Compound & Symmetry & Case & Functional & Remark & Result & measured \\
\hline
rutile TiO₂ & P4₂/mnm, tetragonal & - & PET-MAD-S 1.6 (machine-learned potential) & - & mean atomic volume 10 Å³ per atom & volume 10.41 Å³/atom (diffraction) \\
CsCl-type CsI & Pm-3m, cubic & - & SCAN & - & mean atomic volume 49 Å³ per atom & volume 47.62 Å³/atom (diffraction) \\
InZr₂S₃ & P-3m1, trigonal & at 1.5 GPa & DFT (r2SCAN) & - & DOS within ~0.2 eV of EF 0.439 states/eV per atom & - \\
GeSi₅N₈ & Pm, monoclinic & -1% uniaxial strain along [010] & DFT (PBE) & - & theoretical bandgap 4.0 eV & - \\
SnGe₃O₈ & Immm, orthorhombic & - & HSE06@PBE & - & theoretical bandgap 3.0 eV & - \\
HgSbS₂ & P3m1, trigonal & - & RPBE & - & theoretical bandgap 0.0 eV & - \\
AgHgPd₂ & C2/m, monoclinic & - & PET-OMat-S (machine-learned potential) & - & G_VRH 33.55 GPa; isotropic Young's modulus in the Voigt–Reuss–Hill (VRH) scheme 91.80 GPa; ν_VRH 0.368; longitudinal wave velocity of the polycrystalline aggregate 3.583 km/s; aggregate shear-wave velocity VS 1.638 km/s; θD from elastic constants 212.5 K & - \\
TiHf2NbO8 & P2 & +1.5% uniaxial strain along [010], other dimensions held & vdW-DF-cx & - & maximum atom-resolved spin moment 0.428 μB & - \\
WS₂ & - & ultrathin sheet, -2% biaxial strain in its plane & DFT (r2SCAN) & - & theoretical bandgap 2.1 eV & - \\
Co₃Ta & Pm-3m, cubic & on the lattice of TaRu3 & WC & - & DOS within ~0.2 eV of EF 1.043 states/eV per atom; mean carrier speed at the Fermi energy 1.942 10⁵ m/s; spin polarization near the Fermi level -90.07 %; maximum atom-resolved spin moment 0.831 μB & - \\
Nb₂CSb MAX phase & P6₃/mmc, hexagonal & - & MACE-MPA-0 (machine-learned potential) & - & G_VRH 78.14 GPa; isotropic Young's modulus in the Voigt–Reuss–Hill (VRH) scheme 206.8 GPa; elastic stiffness constant C11 276.2 GPa; elastic stiffness constant C12 133.0 GPa; elastic stiffness constant C13 156.9 GPa; elastic stiffness constant C33 319.7 GPa & - \\
WHfO₄ & Pmmm, orthorhombic & - & DFT (LDA) & - & DOS within ~0.4 eV of EF 0.488 states/eV per atom & - \\
kieserite-type MgH₂SeO₅ & C2/c, monoclinic & +1.5% uniaxial strain along [010] & DFT (PBE) & - & strain energy per atom 0.351 meV/atom; uniaxial stress (tension positive) 0.878 GPa & - \\
SnSi₃O₈ & C2, monoclinic & - & DFT (PBE) & doubtful & directionally averaged hole effective mass (harmonic mean) 4.667 m_0 & - \\
AlInPAs & Pmm2, orthorhombic & - & GLLB-SC & - & theoretical minimum direct energy gap 2.111 eV & - \\
NbBi₂LiO₆ & Pm, monoclinic & - & HSE06@PBE & - & theoretical minimum direct energy gap 3.861 eV & - \\
NaK₂Cl₃ & P-3m1, trigonal & +2.4% biaxial strain in the (0001) plane & SevenNet-l3i5 (machine-learned potential) & - & strain energy per atom 2.928 meV/atom; average in-plane stress (σxx + σyy)/2 (tensile > 0) 0.653 GPa & - \\
B2NP & C2/m & - & vdW-DF-cx & - & theoretical minimum direct energy gap 1.221 eV & - \\
GeSi₂ & P-3m1, trigonal & +2% biaxial strain in the (0001) plane & DFT (PBE) & - & electron band mass 0.14 m_0 & - \\
PHF₂ & P2₁2₁2₁, orthorhombic & at 3 GPa & r²SCAN+D3(BJ) & - & mean atomic volume 11 Å³ per atom & - \\
SnLi₂TeO₆ & R3, rhombohedral & - & hybrid DFT (HSE06) & - & theoretical bandgap 3.6 eV & SnLi2TeO6 (Pnn2): band gap 4.0 eV \\
IrRuSi₄ & R-3m, rhombohedral & - & PET-OMat-S (machine-learned potential) & without LO-TO splitting & highest-frequency Γ mode without LO–TO splitting 347 cm-1 & - \\
SnSiO₄ & F-43m, cubic & - & DFT (PBE) & - & longitudinal wave velocity of the polycrystalline aggregate 7.228 km/s; aggregate shear-wave velocity VS 2.948 km/s; θD from elastic constants 350.4 K & - \\
ZnO & R-3m, rhombohedral & on the lattice of NiO & DFT (PBEsol) & - & highest Γ-point phonon frequency of the simulation cell 583.5 cm-1 & - \\